* monoclinic Th2OsGe2 [C2/m, monoclinic]: r2SCAN meta-GGA average volume per atom 23.2 Å³/atom
* HfRhSi [Pnma]: DFT (PBEsol) average volume per atom 15.4 Å³/atom
* orthorhombic Li6NiZn2Si3 [Imm2, orthorhombic]: r2SCAN meta-GGA average volume per atom 13.1 Å³/atom
* LiGaH4 [I-42m]: r²SCAN+rVV10 average volume per atom 10.2 Å³/atom
* monoclinic TlBa2TaO6 [C2/m, monoclinic]: r2SCAN meta-GGA average volume per atom 14.9 Å³/atom
* tetragonal Sc4Zr4Pt7Cu [P4/mmm, tetragonal], without spin polarization: r2SCAN meta-GGA average volume per atom 18.2 Å³/atom
* trigonal SrGaGe [P3m1, trigonal]: DFT (PBEsol) average volume per atom 24.2 Å³/atom
* trigonal Hg3TaF6 [P-31m, trigonal]: r²SCAN+rVV10 average volume per atom 16.4 Å³/atom
* Zn2P2Se6 [P-31c]: HSE06+D3 average volume per atom 21.6 Å³/atom
* trigonal Ti2CH2 [P-3m1, trigonal]: r2SCAN meta-GGA average volume per atom 8.3 Å³/atom
* AgSbTe2 [P3m1]: HSE06 hybrid DFT average volume per atom 31.6 Å³/atom [observed: AgSbTe2 (P4/mmm): volume 27.91 Å³/atom (293 K, diffraction)]
* 2H-MoSeS: r²SCAN+rVV10 average volume per atom 19.3 Å³/atom
* rhombohedral Li2Mo3S4 [R-3, rhombohedral]: B3LYP average volume per atom 17.2 Å³/atom
* rhombohedral Rh2S3 [R-3c, rhombohedral]: r2SCAN meta-GGA average volume per atom 16.3 Å³/atom [observed: Rh2S3 (Pbcn): volume 15.54 Å³/atom (diffraction)]
* La2CBr2 [P-3m1]: r²SCAN+rVV10 average volume per atom 28.2 Å³/atom
* cubic Cs2KSbCl6 [Fm-3m, cubic]: r²SCAN+rVV10 average volume per atom 34.2 Å³/atom
* orthorhombic NbI2Cl3 [Pmn21, orthorhombic]: r²SCAN+rVV10 average volume per atom 35.0 Å³/atom
* hexagonal LuTe [P-6m2, hexagonal]: r2SCAN meta-GGA average volume per atom 27.6 Å³/atom [observed: LuTe (Fm-3m): volume 26.48 Å³/atom (diffraction)]
* monoclinic Zn(IO3)(OH) [Cc, monoclinic]: r²SCAN+rVV10 average volume per atom 13.8 Å³/atom
* Lu2RhSn6 [Cmmm]: r2SCAN meta-GGA average volume per atom 23.9 Å³/atom
* cubic RbNa2As [Fm-3m, cubic]: r2SCAN meta-GGA average volume per atom 26.3 Å³/atom
* cubic Li2PtSn [F-43m, cubic]: DFT (PBEsol) average volume per atom 15.4 Å³/atom
* Pa3Co2Ge3 [Cmcm]: r2SCAN meta-GGA average volume per atom 18.6 Å³/atom
* Y2Zn2Al [Immm]: DFT (PBE) average volume per atom 21.7 Å³/atom